- orthorhombic cesium lithium gallium oxide (Cs2Li3GaO4) (Ibam, No. 72): hybrid DFT (HSE06) calculated minimum direct band gap 5.53 eV, calculated band gap including spin-orbit coupling 5.50 eV, mass per unit volume 4.68 g/cc, formation energy with respect to competing phases -18 meV per atom
- 2H-WSe2: hybrid DFT (HSE06) calculated minimum direct band gap 1.94 eV, calculated band gap including spin-orbit coupling 1.41 eV [experiment: smallest direct gap 1.71 eV (2H, 77 K, A exciton transition energy, exciton binding not added), band gap 1.3 eV (2H, time-resolved ARPES)]
- cubic calcium tin oxide (Ca6SnO8) (Fm-3m, No. 225): hybrid DFT (HSE06) calculated minimum direct band gap 4.92 eV, calculated band gap including spin-orbit coupling 4.91 eV
- monoclinic HgAg2GeTeS3 (Cm, No. 8): hybrid DFT (HSE06) calculated minimum direct band gap 0.90 eV, mass per unit volume 5.84 g/cc, formation energy with respect to competing phases 41 meV per atom
- spinel ZnGa2O4 (Fd-3m): hybrid DFT (HSE06) calculated minimum direct band gap 4.56 eV
- PON (Cc): hybrid DFT (HSE06) calculated minimum direct band gap 7.36 eV
- triclinic AsTeSe2 (P1, No. 1): HSEsol calculated minimum direct band gap 1.50 eV, calculated band gap including spin-orbit coupling 1.31 eV, mass per unit volume 4.43 g/cc, formation energy with respect to competing phases 55 meV per atom
- SrSiN2 (P21/c): DFT (r2SCAN) calculated minimum direct band gap 3.53 eV [experiment: optical gap 4.2 eV (roughly, at an unstated temperature)]
- tetragonal LaTeCl (P4/nmm, No. 129): HSE06+D3 calculated minimum direct band gap 1.04 eV, mass per unit volume 6.17 g/cc, formation energy with respect to competing phases -26 meV per atom
- trigonal cesium hafnium fluoride (Cs2HfF6) (P-3m1, No. 164): r2SCAN0 calculated minimum direct band gap 10.88 eV, mass per unit volume 5.29 g/cc, formation energy with respect to competing phases -37 meV per atom
- monoclinic FeSrSbO5 (C2/c, No. 15): r2SCAN+U calculated minimum direct band gap 2.93 eV
- tetragonal CdSiP2 (I-42d, No. 122): hybrid DFT (HSE06) calculated minimum direct band gap 2.01 eV, calculated band gap including spin-orbit coupling 2.00 eV [experiment: smallest direct gap 2.75 eV (chalcopyrite, 300 K, electroreflectance), band gap 2.2 eV (chalcopyrite, 298 K)]
- rock-salt BaO (Fm-3m): r2SCANh calculated minimum direct band gap 3.11 eV, mass per unit volume 6.01 g/cc, formation energy with respect to competing phases -520 meV per atom [experiment: smallest direct gap 3.98 eV (NaCl type, single crystal, 2 K, direct gap at X point), density 6.001 g/cm³ (rock salt, 296 K, X-ray density)]
- tetragonal lithium barium tin telluride (Li2BaSnTe4) (I-42m, No. 121): hybrid DFT (HSE06) calculated minimum direct band gap 1.22 eV
- CdAlSbSe (R3m): hybrid DFT (HSE06) calculated minimum direct band gap 1.24 eV
- tetragonal potassium zinc tin telluride (K2ZnSnTe4) (I-42m, No. 121): hybrid DFT (HSE06) calculated minimum direct band gap 1.60 eV
- Zn5SeS4 (I-4m2): hybrid DFT (HSE06) calculated minimum direct band gap 3.05 eV, calculated band gap including spin-orbit coupling 2.97 eV
- Sc3AlO6 (R-3): hybrid DFT (HSE06) calculated minimum direct band gap 6.35 eV, mass per unit volume 3.91 g/cc, formation energy with respect to competing phases -1 meV per atom
- tetragonal Gd4CaON4 (I4/m, No. 87): hybrid DFT (HSE06) calculated minimum direct band gap 1.13 eV
- Ca2MgWO6 (P21/c): hybrid DFT (HSE06) calculated minimum direct band gap 4.96 eV
- Cu2MgSnTe4 (I-42m): hybrid DFT (HSE06) calculated minimum direct band gap 0.99 eV, calculated band gap including spin-orbit coupling 0.76 eV, mass per unit volume 5.36 g/cc, formation energy with respect to competing phases 1 meV per atom
- CaGeTe2 (P4/mmm): hybrid DFT (HSE06) calculated minimum direct band gap 1.07 eV, mass per unit volume 5.15 g/cc
- monoclinic cesium mercury iodide (CsHg2I5) (P2_1/m, No. 11): r2SCAN+rVV10 calculated minimum direct band gap 1.74 eV
- CuFe2V3O12 (P-1): r2SCAN+U calculated minimum direct band gap 0.88 eV